## HfZrSe2Te2 [P2/m]
r²SCAN results
remark: doubtful: it includes the strain energy of another functional's geometry
formation energy: -1.29 eV per atom

## Al₆WO₁₂ [R-3]
PBEsol results
remark: doubtful: it includes the strain energy of another functional's geometry
formation energy: -2.79 eV per atom

## InC [P6₃/mmc]
revPBE+D3(BJ) results
remark: doubtful: it includes the strain energy of another functional's geometry
formation energy: 1.42 eV per atom

## YScAl₄N₆ [Cm]
LDA results
remark: doubtful: it includes the strain energy of another functional's geometry
formation energy: -1.82 eV per atom

## HfGeSn₂O₈ [Immm]
PBEsol results
remark: doubtful: it includes the strain energy of another functional's geometry
formation energy: -2.14 eV per atom

## CsKTeCl₆ [F-43m]
revPBE+D3 results
formation energy: -1.56 eV per atom

## BaSrTi₂O₆ [Amm2]
vdW-DF-cx results
formation energy: -3.51 eV per atom

## chalcopyrite CuGaSe2 [I-42d]
PET-OMAD-S (machine-learned potential) results
formation energy: -0.45 eV per atom
experimental value: formation enthalpy -316.6 kJ/mol

## In₂Ga₃AlSb₃As₃ [Cm]
MACE-MPA-0+D3(BJ) (machine-learned potential) results
formation energy: -0.16 eV per atom

## Bi2Sb2SeSTe4, sheet
PBE+D3(BJ) results
remark: doubtful: it includes the strain energy of another functional's geometry
formation energy: -0.17 eV per atom

## ZnCd4HgS6 [Pm]
WC results
remark: doubtful: it includes the strain energy of another functional's geometry
formation energy: -0.58 eV per atom

## Zr₂S₃O [Pmc2₁]
r2SCAN+D3(BJ)-ATM results
formation energy: -2.20 eV per atom

## InGa₂Se₂S [Cm], free-standing 2D crystal, layer count 1
PBE+D3(BJ) results
formation energy: -0.51 eV per atom

## SnSeS [Imma]
LDA results
remark: doubtful: it includes the strain energy of another functional's geometry
formation energy: -0.39 eV per atom

## GeZnSnO₄ [Imma]
PBEsol results
formation energy: -1.32 eV per atom

## TaNb3O10 [Pm]
LDA results
remark: doubtful: it includes the strain energy of another functional's geometry
formation energy: -2.96 eV per atom

## MgSn2Zn3S3Se3 [P31m]
PBE+D3(BJ) results
formation energy: -0.64 eV per atom

## Cs₂TeSe₂ [Cmc2₁]
revPBE results
remark: doubtful: it includes the strain energy of another functional's geometry
formation energy: -0.83 eV per atom

## AlBN₂ [P3m1]
PBE results
formation energy: -0.91 eV per atom

## Sn₂SeTe [R-3m]
PET-OMAD-S (machine-learned potential) results
formation energy: -0.37 eV per atom

## Sb₄SSeTe₄ [Cm]
PET-MAD-S 1.6+D3(BJ) (machine-learned potential) results
formation energy: -0.18 eV per atom

## Bi₂S₂ICl [Pmn2₁]
PBE+D3(BJ) results
formation energy: -0.72 eV per atom

## Ga₂Al₂PAs₃ [R3m]
LDA results
formation energy: -0.41 eV per atom

## L12 AuCu₃
PBE+D3(BJ) results
remark: doubtful: it includes the strain energy of another functional's geometry
formation energy: -0.02 eV per atom
experimental value: formation enthalpy -29 kJ/mol, or -0.074 eV/atom (320 K)